Compound, Space group, Case, Functional, Remark, Result, measured
orthorhombic CoFe3NiPd, Amm2, "Pt substituting for Pd (Pt_Pd), x_Pt = 25%", DFT (r2SCAN), doubtful: it relaxed to a cell whose proportions differ from the given one's by over 8%, N(E) within ~0.4 eV of EF 0.736 states/eV per atom; spin polarization around the Fermi energy -68.40 %; net spin magnetisation per cell 47.68 Bohr magnetons; maximum site-projected spin moment 3.169 Bohr magnetons, -
rhombohedral CNTi2, R-3m, "neutral C vacancy (V_C), supercell of 32 atoms", DFT (r2SCAN), -, N(E) within ~0.4 eV of EF 0.310 states/eV per atom, -
orthorhombic GePdPtSi, Pmc2_1, "neutral Pd vacancy (V_Pd), supercell of 32 atoms", DFT-PBEsol, -, N(E) within ~0.4 eV of EF 0.276 states/eV per atom, -
trigonal C6Nb3Si2Zr, P3m1, -, rSCAN, -, N(E) within ~0.4 eV of EF 0.259 states/eV per atom, -
AgIn, Pm, "Cd substituting for Ag (next to 6 Ag and 6 In), 10% Cd", DFT-PBEsol, -, N(E) within ~0.4 eV of EF 0.321 states/eV per atom, -
rhombohedral CHfSeZr, R3m, "P substituting for Se (P_Se), 25% P-doped, under -2.4% (0001) epitaxial strain", DFT-PBEsol, -, N(E) within ~0.4 eV of EF 0.272 states/eV per atom, -
trigonal Al3NiPt, P3m1, -, DFT-PBEsol, -, N(E) within ~0.4 eV of EF 0.237 states/eV per atom, -
η-AuSn4, Ccce, -, DFT-PBE, -, N(E) within ~0.4 eV of EF 0.428 states/eV per atom, -
SnGe5Si2, R3m, "neutral Ge vacancy (site 4 of 5), 32-atom cell", TPSS, -, N(E) within ~0.4 eV of EF 0.188 states/eV per atom, -
A15 Nb3Pb, -, -, DFT-PBEsol, doubtful, N(E) within ~0.4 eV of EF 1.073 states/eV per atom, -
NbSnS4, P3m1, "Fe substituting for Nb, 1 in 4", DFT-PBE, doubtful, N(E) within ~0.4 eV of EF 0.232 states/eV per atom, -
Zr6CN5, P-3m1, -, DFT-PBEsol, -, N(E) within ~0.4 eV of EF 0.292 states/eV per atom, -
CoNiAl2, P2/m, "Pd substituting for Ni, 1 in 8", optB88-vdW, -, N(E) within ~0.4 eV of EF 0.731 states/eV per atom; spin polarization around the Fermi energy -24.75 %; net spin magnetisation per cell 4.686 Bohr magnetons; maximum site-projected spin moment 0.536 Bohr magnetons, -
monoclinic AgAu2Pd, P2/m, "Mg substituting for Au (Mg_Au) (next to 2 Ag, 6 Au and 4 Pd), x_Mg = 6.25%", revPBE, -, N(E) within ~0.4 eV of EF 0.303 states/eV per atom, -
rhombohedral C4TaZr3, R-3m, -, SCAN, -, N(E) within ~0.4 eV of EF 0.212 states/eV per atom, -
ZrCoH3, Cmcm, -, DFT (LDA), -, N(E) within ~0.4 eV of EF 0.457 states/eV per atom, -
trigonal CGeSi2, P3m1, "neutral Ge vacancy (V_Ge), supercell of 36 atoms", PBEsol+D3(BJ), -, N(E) within ~0.4 eV of EF 0.157 states/eV per atom, -
rhombohedral Au2Bi2InSn, R3m, "As substituting for Bi (As_Bi) (site 1 of 2), x_As = 25%", DFT-PBEsol, -, N(E) within ~0.4 eV of EF 0.390 states/eV per atom, -
trigonal CHfN3Zr3, P3m1, "B substituting for C (B_C), 1 out of 4", DFT (r2SCAN), -, N(E) within ~0.4 eV of EF 0.258 states/eV per atom, -
rhombohedral ordered Ta0.5Nb0.5C, R-3m, -, DFT-PBE, -, N(E) within ~0.4 eV of EF 0.334 states/eV per atom, -
C40 tantalum disilicide, P6_222, -, DFT (LDA), -, N(E) within ~0.4 eV of EF 0.302 states/eV per atom, -
manganese aluminium boride MAB phase, -, -, DFT-PBEsol, -, N(E) within ~0.4 eV of EF 0.580 states/eV per atom; spin polarization around the Fermi energy 15.67 %; maximum site-projected spin moment 0.330 Bohr magnetons, "ordered moment 0.71 μB (for Mn, 1.6 K, neutron powder diffraction)"
rhombohedral ordered In0.5Ga0.5Te, R-3m, -, DFT (LDA), -, N(E) within ~0.4 eV of EF 0.406 states/eV per atom, -
orthorhombic Ge6HfTa2, C222, "neutral Ge vacancy (V_Ge) (next to 5 Ge, 3 Hf and 2 Ta), supercell of 36 atoms", DFT (LDA), -, N(E) within ~0.4 eV of EF 0.336 states/eV per atom, -